With r²SCAN+rVV10, we obtain for RbAgOsCl6 [P1, no. 1] an Os-projected spin moment magnitude from a calculation with spin-orbit coupling of 1.04 μ_B.
Calculations on the 197Au nuclear gamma resonance (NGR) spectrum of Y2Pd3AuSi4 [P-4m2, no. 115] with r²SCAN yield a QS(Au) of -0.78 mm/s, a principal EFG component Vzz at the Au site of -7.38 ×10²¹ V/m² and a gold electric field gradient (EFG) asymmetry parameter of 0.00.
With r²SCAN, we obtain for TiNiRhAu [Pmmm, no. 47] a principal EFG component Vzz at the Au site of 10.8 ×10²¹ V/m² and a gold electric field gradient (EFG) asymmetry parameter of 0.23.
Calculations on RuRh5Pt2 [I4/mmm, no. 139] with r²SCAN yield a principal EFG component Vzz at the Pt site of 3.65 ×10²¹ V/m² and a platinum electric field gradient (EFG) asymmetry parameter of 0.00.
Calculations on hole carriers in ZnS [P3m1, no. 156] with r²SCAN with spin–orbit coupling yield a Seebeck coefficient at 900 K and a carrier concentration of 1e+18 cm⁻³ of 730 uV/K, a Seebeck coefficient at 900 K and a carrier concentration of 1e+19 cm⁻³ of 532 uV/K, a Seebeck coefficient at 900 K and a carrier concentration of 1e+20 cm⁻³ of 336 uV/K and a Seebeck coefficient at 900 K and a carrier concentration of 1e+21 cm⁻³ of 154 uV/K.
With r²SCAN with spin–orbit coupling, we obtain for Mn4Co8Ga3Ge [R-3m, no. 166] a magnetic anisotropy energy density of -0.010 MJ/m³.
With r²SCAN with HSE06 band edges, we obtain for a substitutional Mn impurity at the Y site in SrY2O4 [Cmcm, no. 63] (in the growth environment that most promotes this defect) (remark: further charges may be stable) a midgap formation energy of 1.24 eV.
With r²SCAN with HSE06 band edges, we obtain for Ge on Si's site in Ca2GeSiN4 [I-4] (in equilibrium with the phases into which the crystal would decompose) (remark: further charges may be stable) a defect formation energy of the +1 charge state for EF at the valence band edge of 0.15 eV and a defect formation energy of the 0 charge state for EF at the valence band edge of 0.00 eV.
Calculations on MgCN2 [R-3m, no. 166] (at 600 K) with r²SCAN yield a phononic part of the thermal conductivity of 13 W/(m K), a lattice thermal conductivity without isotope scattering of 13 W/(m K), a lattice thermal conductivity including grain-boundary scattering (100 nm grains) of 11 W/(m K), a phonon thermal diffusivity of 4.1 mm²/s and a heat-capacity-weighted anharmonic linewidth-to-frequency ratio in percent of 4.7.
Calculations on CaZn2N2 [P-3m1, no. 164] (on the r2SCAN structure) with G0W0 from PBE yield a theoretical band gap of 1.90 eV. Experiment gives it a band gap of 1.92 eV (trigonal, isostructural to CaMg2N2, ceramic, 300 K, photoluminescence).
Calculations on electrons in Ga7Se10 [R32] with HSE yield a Seebeck coefficient at 300 K and a carrier concentration of 1e+21 cm⁻³ of -60 uV/K.
Calculations on Rb2HgPoS [P21/m] with r²SCAN+rVV10 yield a principal EFG component Vzz at the Hg site of 54.8 ×10²¹ V/m², a mercury electric field gradient (EFG) asymmetry parameter of 0.61, an absolute value of the nuclear quadrupole coupling constant of mercury of 512 MHz and a highest Hg NQR frequency of 272 MHz.